Calculations on Ni4Pt2Si3 (Amm2) with GGA-PBEsol yield a N(E) within ~0.2 eV of EF of 0.244 states/eV per atom.
With MEAM (force field), we obtain for Fe2CoNi5 (Pmmm) ((100) biaxial strain, ε = -2.4%) a volume per atom of 11.0 Å^3/atom.
With GGA-PBE, we obtain for ordered SnS1.75Se0.25 (R3m) (remark: doubtful) a mean clamped-ion dielectric constant of 7.352 and an orientationally averaged refractive index in the long-wavelength limit of 2.711.
With GGA-PBE, we obtain for ordered Mg0.5Zn0.5S0.5Se0.5 (P3m1) ((0001) biaxial strain, ε = -1%) a strain perpendicular to the (0001) plane of 0.689 %.
With MACE-MPA-0 (machine-learned potential), we obtain for CoPtNi2 (P2/m) an incompressibility of 220 GPa.
Calculations on ZrPtS4 (P2/m) with PBE+D3(BJ) yield a volume per atom of 19.7 Å^3/atom.
With GGA-PBE, we obtain for PtAg3 (Pm-3m) a mass density of 12.61 g/cm3, an average nearest-neighbor distance of 2.890 Å, a unit-cell parameter a of 4.088 Å and a mean bond length between the Ag site and its 12 nearest neighbours of 2.890 Å.
Calculations on Mg4MnO5 (R-3m) (+0.8% uniaxial strain along [0001]) with PBE+U yield a largest local spin magnetic moment μ_spin of 4.529 μB.
When unstrained GaP (sphalerite, F-43m) is measured, the smallest direct gap is 2.9 eV. With r²SCAN0, we obtain for GaP (P6_3mc) (with the lattice vectors of InP) a calculated Eg (direct) of 1.427 eV.
Calculations on PbZnTe2 (P3m1) with PET-OMat-S (machine-learned potential) yield a volume per atom of 37.6 Å^3/atom.
Calculations on SnSi2O6 (C222) (on the lattice of GeSi2O6) with GGA-PBE (remark: doubtful) yield a hole effective mass (harmonic mean over directions) of 2.078 m_e.
With r²SCAN+SOC, we obtain for Au3Ag5Sn8 (Pm) a calculated energy band gap of 0.00 eV.
Calculations on Al6P5As (P3m1) with PBEsol+D3 yield a calculated Eg (direct) of 1.988 eV.
Calculations on AuCuSnBi (P3m1) with LDA yield a N(E) within ~0.2 eV of EF of 0.452 states/eV per atom.
With GGA-PBE, we obtain for GaBNSb (R3m) (external pressure of 6 GPa) a N(E) within ~0.2 eV of EF of 0.116 states/eV per atom.
Calculations on a two-dimensional (2D) nanosheet of MoSeTe with r²SCAN yield an EA of 3.92 eV.
With HSE06@PBE, we obtain for CdSnGe2O7 (C2) ((001)-plane biaxial strain: -2.4%, cell clamped out of plane) a calculated Eg (direct) of 4.225 eV.
Calculations on rhombohedral Sb (R-3m) (-3% biaxial strain in the (10-10) plane) with PET-OMat-S (machine-learned potential) yield a strain-induced change in total energy of 9.968 meV/atom and an average in-plane stress (tensile positive) of -1.888 GPa.
With GGA-PBEsol, we obtain for Fe2PtNi9 (Cmmm) (-1.6% uniaxial deformation along [100]) a volume per atom of 10.9 Å^3/atom.
With PBE+D3(BJ), we obtain for ordered InTe0.5Se0.25S0.25 (P3m1) ((0001)-plane biaxial strain: -4.5%, cell clamped out of plane) (remark: doubtful) a strain-induced change in total energy of 33.23 meV/atom.
Calculations on Mn2CoPtNi4 (Pmm2) with r²SCAN yield a N(E) within ~0.2 eV of EF of 0.598 states/eV per atom, a spin polarization ratio near the Fermi energy of -31.39 % and a largest local spin magnetic moment μ_spin of 3.640 μB.
In experiments on unstrained CaTe (Fm-3m), the volume is 31.93 Å³/atom (diffraction). With GGA-PBEsol, we obtain for rock-salt CaTe (+2% uniaxial deformation along [001]) a volume per atom of 31.7 Å^3/atom.
Calculations on GeVCSn (R3m) with rev-vdW-DF2 yield a volume per atom of 17.9 Å^3/atom.
Calculations on ordered Bi2Se0.5S0.5 (P-3m1) with vdW-DF yield a volume per atom of 33.6 Å^3/atom.
With HSE06@PBE, we obtain for CaGa2P2 (P6_3/mmc) (external pressure of 3 GPa) a calculated Eg (direct) of 1.645 eV.
Calculations on antiperovskite Cr3GaN with PET-OMat-S (machine-learned potential) yield a formation energy of -0.27 eV atom⁻¹.
Calculations on PbF2 (P2_12_12_1) ([100], [010] shear strain component = +4.5%) with GGA-PBEsol yield an average nearest-neighbor distance of 2.311 Å, a minimum first-shell distance around Pb of 2.296 Å and a distance from Pb to its farthest first-shell neighbor of 2.705 Å.
Calculations on a two-dimensional (2D) nanosheet of GeS (both in-plane lattice constants changed by +1%) with HSEsol yield a valence band maximum below the vacuum level of 5.66 eV.
Calculations on SnMo2ReS8 (P3m1) with r²SCAN yield a N(E) within ~0.4 eV of EF of 0.229 states/eV per atom.
With GGA-PBEsol, we obtain for WMo2 (P-3m1) (-2.4% uniaxial deformation along [0001]) (remark: doubtful) a strain-induced change in total energy of 9.128 meV/atom.
With GGA-PBE, we obtain for Al3PAs2 (I-4m2) (-2.25% uniaxial deformation along [100]) (remark: without LO-TO splitting) a highest-frequency Γ mode without LO–TO splitting of 425 cm^-1.
Calculations on ordered Hf0.25Ti0.75Si (Pm) with PET-MAD-S 1.6 (machine-learned potential) yield a volume per atom of 15.4 Å^3/atom.